Computed values

Y3Rh [Pnma] by r2SCAN+D4, from the Fermi surface -> average plasma frequency ω_p 1.92 eV
AuSb4 [R-3m] by r²SCAN -> density 8.25 g/cm³, E_compound − E_competing phases 32 meV atom⁻¹, E_coh per atom 2.72 eV/atom, DOS at E_F 0.33 per eV per atom
PrPd2In [Fm-3m] by r²SCAN -> density 9.36 g/cm³, E_compound − E_competing phases 83 meV atom⁻¹, DOS at E_F 0.60 per eV per atom
Ca2RhH6 [Fm-3m] by r²SCAN -> electron-phonon-coupling-weighted log-average phonon energy 60.5 meV, λ_ep⟨(ħω)²⟩ with the r²SCAN functional 3105 meV²
Ni2In3 [P-3m1] by r²SCAN -> density 8.72 g/cm³, E_compound − E_competing phases -21 meV atom⁻¹, E_coh per atom 3.52 eV/atom, DOS at E_F 0.31 per eV per atom
HgSb2S4 [C2/m] by r2SCAN, of the electrons alone -> refractive index n 2.896, double refraction 0.642
NaLiBeF4 [R-3] by r²SCAN -> average volume per atom 11.9 Å3/atom
RbAg3Te2 [C2/m] by r²SCAN -> average volume per atom 29.0 Å3/atom; vs experiment: volume = 28.47 Å³/atom (diffraction)
PbCl2-type calcium difluoride by r2SCAN+rVV10 -> magnetic moment 0.00 Bohr magnetons per atom
Sr2BiScO6 [R-3] by r²SCAN (remark: without LO-TO splitting) -> highest Γ-point phonon frequency 714 cm⁻¹
Na8Te3F2 [I-4m2] by r²SCAN -> calculated direct gap E_g^dir 2.70 eV
LiN3 [P6/mmm] by r²SCAN -> average volume per atom 14.4 Å3/atom
Zr4RhCu [P4/nbm] by anisotropic Eliashberg theory in PBEsol -> critical temperature within the anisotropic Migdal–Eliashberg formalism 1.6 K
Cs2NaAl3F12 [R-3m] by r2SCAN+rVV10 -> average volume per atom 14.2 Å3/atom; vs experiment: volume = 14.44 Å³/atom (diffraction)
CsBaP [P4/nmm] by r2SCAN+rVV10 -> density 4.00 g/cm³, E_coh per atom 3.06 eV/atom
α-hafnium nitride iodide by a fit to the RPA's screening (on r2SCAN's bands) -> inverse screening length 1.26 Å⁻¹
germanium disulphide-II by r²SCAN -> electronic contribution to the dielectric constant 5.52
MoRuBe2 [Fm-3m] by GGA-PBE -> density 7.85 g/cm³, E_compound − E_competing phases 280 meV atom⁻¹, E_coh per atom 5.10 eV/atom, DOS at E_F 1.07 per eV per atom
Pb2VO2F5 [P-1] by r²SCAN -> enthalpy of formation -2.63 eV/atom
gallium(II) oxide (GaO) [Pbca] by an independent-particle absorption spectrum (r2SCAN+rVV10, shifted to HSE06's gap) -> Δn at 589 nm 0.163, 589 nm refractive index 2.06, calculated absorption onset relative to the band gap 0.02 eV
La2PdSn4 [Amm2] by r²SCAN -> density 7.42 g/cm³, E_compound − E_competing phases 8 meV atom⁻¹, E_coh per atom 4.37 eV/atom, DOS at E_F 0.38 per eV per atom
BaCu2S2 [I4/mmm] by r²SCAN -> effective hole mass m_h* along the direction of largest mass 3.86 m0, energy separation to the next band at the valence band maximum 0.00 eV, min[E_CB2(k) − E_CB1(k)] for k near the CBM 1.21 eV, closest approach in energy of the top valence band to the next lower band around the VBM 0.00 eV
GaAsO4 [Cmcm] by HSE -> magnetic moment 0.00 Bohr magnetons per atom
In4AsTe4I [Pmm2] by GGA-PBE -> enthalpy of formation -0.30 eV/atom